Calculated properties

crystal, symmetry, experiment, theory, result
K3Cr11S18, No. 12, -, r²SCAN, maximum on-site magnetic moment 2.76 μ_B; saturation magnetisation μ_0M_s 0.00 T; energy by which FM order is favored over the best competing order -19 meV per magnetic atom
AgCoF6, No. 2, -, r2SCAN+U, maximum on-site magnetic moment 2.97 μ_B; saturation magnetisation μ_0M_s 0.00 T; energy by which FM order is favored over the best competing order -3 meV per magnetic atom
ordered Mg0.5Zn0.5Fe2O4, No. 216, "Mg0.5Zn0.5Fe2O4 (alloy, Fd-3m): saturation magnetisation = 0.35 T (ceramic)", r2SCAN+U, maximum on-site magnetic moment 4.02 μ_B; saturation magnetisation μ_0M_s 0.00 T; energy by which FM order is favored over the best competing order -6 meV per magnetic atom
quaternary Heusler MnFeCoGe, -, "saturation moment per atom = 1.052 μB (5 K, SQUID magnetometry)", r²SCAN, maximum on-site magnetic moment 2.97 μ_B; saturation magnetisation μ_0M_s 1.03 T; abs((N_↑ − N_↓)/(N_↑ + N_↓)) at EF 81 %; energy by which FM order is favored over the best competing order 16 meV per magnetic atom